Calculated properties

orthorhombic Cd$_{4}$Sn$_{3}$S$_{7}$ in Imm2 / GAM / calculated band gap 0.00 eV
Co in Fm-3m / DFT (PBEsol) / density of states within about 0.2 eV of the Fermi level 1.144 states/eV per atom / mean Fermi velocity 3.738 10⁵ m/s / spin polarisation near the Fermi level -74.06 % / shear modulus (Hill average) 115.2 GPa / Young's modulus (Hill average) 298.5 GPa / elastic constant C11 333.1 GPa [measured: Young's modulus = 199.7 GPa (β (fcc), 298 K), C11 = 225 GPa (298 K); Co (P63/mmc): shear modulus = 76.532 GPa]
CaPt2GaPb in P4/nmm / HSE06 hybrid DFT / calculated band gap 0.00 eV
trigonal Cs$_{2}$FeF$_{6}$ in P$\bar{3}$m1, alternating spin-up and spin-down (10$\bar{1}$0) planes / HSE06 hybrid DFT / largest spin moment on one atom 3.597 μB
hexagonal Zr$_{2}$S in P6$_{3}$/mmc, under an applied pressure of 2.5 GPa / PET-MAD-S 1.6 (machine-learned potential) / volume 20.0 Å³ per atom
GeSb2Te4 in R-3m / r2SCAN meta-GGA / lattice constant a 4.295 Å / lattice constant c 39.25 Å / density 6.567 g/cm³ / mean distance to the nearest neighbour 3.005 Å / shortest distance from Sb to its first shell of neighbours 3.035 Å / longest distance from Sb to its first shell of neighbours 3.156 Å [measured: a = 4.24, c = 41.125 Å (stable, layered), density = 6.467 g/cm³ (stable, layered, calculated from lattice parameters)]
Hf5C4As in Immm / HISS / calculated band gap 0.00 eV
cubic TaVW$_{2}$ in Fm$\bar{3}$m / SCAN (remark: doubtful: it includes the strain energy of another functional's geometry) / formation energy -0.05 eV per atom
CrCo8 in I4/mmm, +0.8% uniaxial strain along [100] / MEAM (force field) / volume 11.1 Å³ per atom
tetragonal HfNb$_{5}$WN$_{7}$ in I4mm / MACE-MPA-0 (machine-learned potential) / volume 11.1 Å³ per atom
rhombohedral Mg$_{2}$ZrTiO$_{6}$ in R3, +1.2% equibiaxial strain in (11$\bar{2}$0) / r2SCAN meta-GGA / strain normal to the (11-20) plane -0.905 %
Co3Mo2Al in P4/mmm / HSE06 hybrid DFT (remark: without LO-TO splitting) / highest zone-center phonon frequency 388 cm⁻¹